Compound  Symmetry  Case  Theory  Remark  Result  measured
(0 1 0) Tb2Te3 surface  Fddd, #70  -  HSE06, as a correction to r2SCAN+rVV10  4f levels left out  ionisation energy calculated with HSE06 5.29 eV; HSE06 electron affinity 4.23 eV  -
(0 0 1) Ba2PdO4 surface  I4/mmm, #139  -  r2SCAN  -  γ_surf 0.45 J m⁻²  -
Ca3PdGe3  C2/m  -  r2SCAN  -  G-modulus 40 GPa; Young modulus 99 GPa  -
WO(SO4)2  P2_1/c, #14  -  r2SCAN+rVV10  -  G-modulus 22 GPa; Young modulus 57 GPa  -
(0 2 1) Ca3Fe4V6O24 surface  P-1, #2  -  r2SCAN+U  -  γ_surf 0.59 J m⁻²  -
SiAs  P-3m1, #164  -  r2SCAN+D4  -  density 3.72 g/cm3; formation energy with respect to competing phases 19 meV atom⁻¹  SiAs (C2/m): density = 3.76 g/cm³
(1 1 1) double perovskite NaBa2ReO6 surface  -  -  band alignment in G0W0 (on r2SCAN's bands)  about 1.9 eV more on a face of like energy  E_vac − E_VBM (G0W0, lowest-energy surface) 4.94 eV; G0W0 electron affinity of the most stable surface 1.10 eV  -
Cd11Zn4PtTe16  I-42m  -  HSEsol  -  V/N 31.7 Å3/atom  -
Ba2GeSe4  P2_1/m, #11  -  r2SCAN+rVV10  -  G-modulus 16 GPa; Young modulus 40 GPa  -
Be15VS16  R3m  -  HSE06  -  calculated bandgap energy 1.88 eV  -
Ca7MgZn8O16  Cm  (010) surface  r2SCAN  perhaps lowered by a distortion  γ_surf 1.45 J m⁻²  -
spinel ZnIn2O4  Fd-3m, #227  -  the study of doping limits (r2SCAN, against HSE06's band edges)  -  n-type pinning energy below the CBM -0.90 eV; p-type doping limit above the VBM 2.04 eV; lesser of the p-type doping limit above E_V and the n-type doping limit below E_C -0.90 eV  -
Pd6Au5Bi  Immm, #71  -  r2SCAN  -  bulk elastic modulus 154 GPa  -
(0 0 1) CuAl3P2Se2 surface  P-4m2, #115  -  r2SCAN+rVV10  -  semilocal EA 3.70 eV; IE (semilocal DFT) 4.85 eV  -
Al5As3S3  Cm, #8  -  r2SCAN+rVV10  -  density 3.10 g/cm3; formation energy with respect to competing phases 42 meV atom⁻¹; cohesive energy of the solid 4.24 eV/atom  -
ErNiSb  P6_3/mmc, #194  -  r2SCAN  -  V/N 20.4 Å3/atom  ErNiSb (F-43m): volume = 20.55 Å³/atom (diffraction)
PbTeO3  P41  -  HSE06+D3  -  magnetization M 0.00 μB/atom  -
ReSi23O48  P1, #1  -  HSE06  -  calculated lowest direct bandgap 2.37 eV  -
(0 1 0) Ag2HgGeS4 surface  Pc, #7  -  r2SCAN+rVV10  -  semilocal EA 5.10 eV; IE (semilocal DFT) 5.95 eV  -
LiIrZn2  Fm-3m  neutral Li vacancy  r2SCAN  -  net moment change per monovacancy (ΔM_vac) 0.00 Bohr magnetons  -
Ge2TeS  Pmc2_1, #26  -  r2SCAN+D4  -  calculated bandgap energy 0.91 eV  -
Ba2(O2)F2  C2/m, #12  -  r2SCAN  -  V/N 18.0 Å3/atom  -
HfZr3  P6_3/mmc, #194  -  RPBE  −3.01 eV and −2.86 eV on other faces  CO adsorption energy (RPBE) -3.203 eV  -
K2SiP2  Ibam, #72  -  HSE06  another defect is cheaper  lowest antisite pair formation energy 4.51 eV  -